DFT results

With PBE+D3, we obtain for rhombohedral antimony in #166 (+2.4% (0001) biaxial strain) a volume of 32.2 Å3/atom. Measurements on unstrained Sb (R-3m) find a volume of 29.96 Å³/atom (4 K, diffraction).
With rev-vdW-DF2, we obtain for SnMoS2Se2 in #187 (+1% (0001) biaxial strain) a volume of 21.7 Å3/atom.
With PBE+D3(BJ), we obtain for TiNbS2Se2 in #187 (P = 1.5 GPa) a volume of 19.3 Å3/atom.
Calculations on ordered In0.5Ga0.5S in #187 (+1.5% (0001) biaxial strain) with HSE06@PBE yield a calculated energy gap of 1.50 eV.
With SevenNet-l3i5 (machine-learned potential), we obtain for Cs2AgYCl6 in #225 a volume of 32.0 Å3/atom.
With DFT-PBEsol, we obtain for rocksalt zirconium nitride (P = 8 GPa) a calculated energy gap of 0.00 eV. When ZrN (Fm-3m) at ambient pressure is measured, the band gap is 0 eV (a metal, no gap).
With r²SCAN+D3(BJ), we obtain for WMoSe2Te2 in #187 (+1% (0001) biaxial strain) an a-axis length of 3.450 Å, a lattice parameter c of 13.49 Å, a density of 8.272 g/cm³, an average nearest-neighbor distance of 2.635 Å, a smallest first-neighbour distance of tungsten of 2.708 Å and a maximum distance from W to its first-shell neighbors of 2.708 Å.
Calculations on V2MoRu in #225 with DFT-r2SCAN (remark: doubtful) yield a mean carrier speed at the Fermi energy of 3.064 10⁵ m/s.
Calculations on MnFe5Se6 in #164 (+2.4% (0001) biaxial strain) with DFT (LDA) yield a relative change in the (0001) interplanar spacing of -2.865 %.
With DFT-r2SCAN, we obtain for RbAg4In6 in #187 (P = 8 GPa) an electronic DOS in a window of about ±0.4 eV centered on the Fermi energy of 0.283 states/eV per atom.
With DFT-PBEsol, we obtain for cubic zirconium carbide an electronic DOS in a window of about ±0.2 eV centered on the Fermi energy of 0.153 states/eV per atom, a mean carrier speed at the Fermi energy of 5.572 10⁵ m/s, a G_Hill of 169.8 GPa, a VRH-averaged elastic modulus E of 411.0 GPa, an elastic tensor component C11 of 498.2 GPa and an elastic tensor component C12 of 105.9 GPa. Measurements on ZrC (Fm-3m) find a shear modulus of 162 GPa, a Young's modulus of 414 GPa (cubic), a C11 of 472 GPa (rock salt, single crystal) and a C12 of 100 GPa (roughly, at room temperature, from phonon dispersion curves).
Calculations on Sc2H3P3O9 in #176 (+3.6% (0001) biaxial strain) with DFT-PBE yield a lowest zone-center optical phonon frequency (negative if imaginary) of 78.99 1/cm.